formula, space group, observed, method, remark, ΔEf [eV atom⁻¹]
CdIn2Se4, Ama2, -, PBE+D3(BJ), doubtful: it includes the strain energy of another functional's geometry, -0.51
ZnTe, P6422, "ZnTe (F-43m): formation enthalpy = -30 kcal/mol, or -0.65 eV/atom (298 K)", r²SCAN+D3(BJ), doubtful: it includes the strain energy of another functional's geometry, -0.39
NaMgF3, Pm-3m, "NaMgF3 (Pnma): formation enthalpy = -1702 kJ/mol, or -3.527 eV/atom (powder, 298 K, precipitation calorimetry)", GGA-PBE, doubtful: it includes the strain energy of another functional's geometry, -3.17
24R-SiC, -, SiC (phase not stated): formation enthalpy = -65.3 kJ/mol (298 K), MACE-MPA-0 (machine-learned potential), -, -0.28
AuAgIn3, C2, -, MACE-MPA-0 (machine-learned potential), -, -0.08
LiPS3, C2/m, -, PET-OMat-S (machine-learned potential), -, -0.59
RuNiCu3, I4mm, -, PET-OMat-S (machine-learned potential), -, 0.17
Ca2SbTaO6, I4/m, -, LDA, doubtful: it includes the strain energy of another functional's geometry, -2.80